DFT results

DFT (LDA) gives a neutral native F interstitial (Fᵢ) in AgTeF₆ (Fm3̄m, cubic) (32-atom supercell) a N(E) within ~0.4 eV of E_F of 0.385 states/eV per atom.
r2SCAN+SOC predicts that a 2D sheet of TaMoS₄ (Pc, monoclinic) (1 monolayer) has an E_vac − E_F of 6.11 eV.
DFT (r2SCAN) predicts that Sb substituting for Ag (Sb_Ag) in α-AgGaO₂ (R3̄m, rhombohedral) (1 out of 7) has a computed largest energy gap near the Fermi level of 0.551 eV and a computed occupied-unoccupied gap of 0.045 eV. As measured, undoped AgGaO2 (3-layer polytype, R-3m) has a band gap of 2.5 eV (powder, diffuse reflectance).
DFT-PBEsol gives Al substituting for Fe (Al_Fe) (site 1 of 3) in Fe₃PtPdNi₁₁ (Pmm2, orthorhombic) (1 out of 6) a N(E) within ~0.4 eV of E_F of 1.024 states/eV per atom, a spin polarisation in the vicinity of the Fermi level of -51.42 %, a total spin magnetic moment of the cell of 28.1 μB and a max. atomic spin moment m_s of 2.927 μB.
DFT (r2SCAN) predicts that Sn₂Ge₅Se₅Te₂ (Imm2, orthorhombic) has a unit-cell parameter a of 4.025 angstrom, a unit-cell parameter b of 5.914 angstrom, a unit-cell edge length c of 30.78 angstrom, a mass per unit volume of 5.669 g/cm³, a mean nearest-neighbour distance of 2.703 angstrom and a mean nearest-neighbour (NN) distance of tin for a coordination number of 4 of 2.887 angstrom.
r2SCAN+D3(BJ) predicts that the RbLiWO₄ (100) surface (I4̄, tetragonal) (14.4 Å thick film) has an electron affinity (EA) of 2.19 eV.
DFT-PBEsol gives Ba₂Ag₃HgGa₆ (P6̄m2, hexagonal) a N(E) within ~0.4 eV of E_F of 0.366 states/eV per atom, an isotropic shear modulus μ (Hill approximation) of 27.09 GPa, an aggregate Young's modulus Y (VRH) of 70.92 GPa, an ω_max(Γ) of the simulation cell of 200.3 cm^-1, a ν_VRH of 0.309 and a longitudinal sound speed in the polycrystalline material of 3.522 km/s.
WC gives Be substituting for Mg (Be_Mg) in wurtzite MgTe (doped with 6.25% beryllium) a computed largest energy gap near the Fermi level of 2.251 eV and a computed occupied-unoccupied gap of 2.251 eV. In the lab, undoped MgTe (β, wurtzite, P63mc) shows a band gap of 3.49 eV (direct).
DFT (LDA) gives As substituting for S (As_S) (site 4 of 4) in Hf₂SnS₄Se₂ (P3m1, trigonal) (1 out of 16) (remark: doubtful: it includes the strain energy of another functional's geometry) a ΔE_sub of 2.67 eV.
PET-OMat-S (machine-learned potential) predicts that MgPdAg₆ (Fmmm, orthorhombic) has a cell volume per atom of 17.4 Å³/atom.
DFT (LDA) predicts that Cd substituting for Mg (Cd_Mg) (next to 12 Mg) in Mg₃Sc₂Ru (P4/mmm, tetragonal) (1 out of 27) (remark: doubtful: it includes the strain energy of another functional's geometry) has a ΔE_sub of -0.33 eV.
DFT-PBEsol gives FeAu4 (I4/mmm) a cell volume per atom of 16.0 Å³/atom.